r2SCAN meta-GGA run on WAl31 (Pm-3m) finished: density = 3.33 g/cm³, energy above competing phases = 29 meV/atom, states at Fermi level = 0.38 per eV per atom
r2SCAN meta-GGA run on Fe5Ni7(113) surface (P4/mmm) (remark: on (113), next to Ni, at a higher saddle than the lowest, with the bond at 1.09 Å) finished: transition-state energy for splitting H2 in r2SCAN = -0.36 eV
r2SCAN+rVV10 run on SrGeTeO6 (P312) finished: density = 5.31 g/cm³, energy above competing phases = -55 meV/atom, cohesive energy = 4.88 eV/atom
r2SCAN meta-GGA run on Cu7Ge(20-1) surface (P2_1/m) finished: surface energy = 1.39 J/m²
r2SCAN meta-GGA run on MgVO3(110) surface (Cmcm) finished: surface energy = 1.00 J/m²
r2SCAN meta-GGA run on MoMnB2 (Pmmn) finished: density = 7.61 g/cm³, energy above competing phases = 9 meV/atom, cohesive energy = 5.80 eV/atom, states at Fermi level = 0.32 per eV per atom
HSE06 hybrid DFT run on 2H-NbS2 (P6_3/mmc) finished: computed band gap = 0.53 eV [experiment: band gap = 0 eV (a metal, no gap)]
r2SCAN meta-GGA run on Mn2CoB2(131) surface (Cmmm) finished: surface energy = 2.71 J/m²
r2SCAN meta-GGA run on Sc2CoIr5B2(100) surface (P4/mbm), no spin finished: surface energy = 2.55 J/m²
r2SCAN meta-GGA run on Fe5CoGe6 (P2/m) finished: energy of formation = 0.01 eV per atom
r2SCAN meta-GGA run on BaZnO2 (P3121) finished: energy of the cheapest swap of two unlike atoms = 3.03 eV
r2SCAN meta-GGA run on Y4PtTe (Pnma) finished: energy of formation = -1.00 eV per atom
r2SCAN+rVV10 run on Y2Ge2O7(12-1) surface (P2_1/m) finished: surface energy = 1.19 J/m²
an optimally tuned hybrid (PBE-based, with a spin-orbit correction) run on Cd2B2O5 (P-1) finished: computed excess of the least direct gap over the band gap, by the optimally tuned hybrid = 0.02 eV
r2SCAN meta-GGA run on Ni2PtSi (I4/mcm) finished: volume = 11.9 Å³ per atom
r2SCAN+rVV10 run on OsPdSb6 (C2/m), (010) surface finished: surface energy = 1.05 J/m²
r2SCAN meta-GGA run on Rh3Pd(103) surface (P4/mmm) finished: surface energy = 2.19 J/m²
RPBE run on Pt5ZnAl2(110) surface (Cmmm) finished: work function = 4.41 eV
r2SCAN+rVV10 run on AuInBi (R-3m) finished: volume = 25.9 Å³ per atom
r2SCAN, Reuss's bound at 300 K run on ferroelectric LiNbO3 finished: Reuss bulk modulus at 300 K by r2SCAN = 106.8 GPa [experiment: bulk modulus = 115.4 GPa (single crystal, 298 K, constant E, Reuss value from measured single-crystal elastic constants)]
r2SCAN meta-GGA run on Hf2Mn3Ir(11-26) surface (R-3m) finished: surface energy = 2.33 J/m²
r2SCAN meta-GGA run on HfReMn (Amm2) finished: volume = 16.3 Å³ per atom
r2SCAN meta-GGA run on Pt6B(001) surface (C2/c) finished: adsorption energy of whole CH4 in r2SCAN = -0.09 eV
HSE06+D3 run on Pb7BeTi12O32 (Cm) finished: net moment = 0.00 μB per atom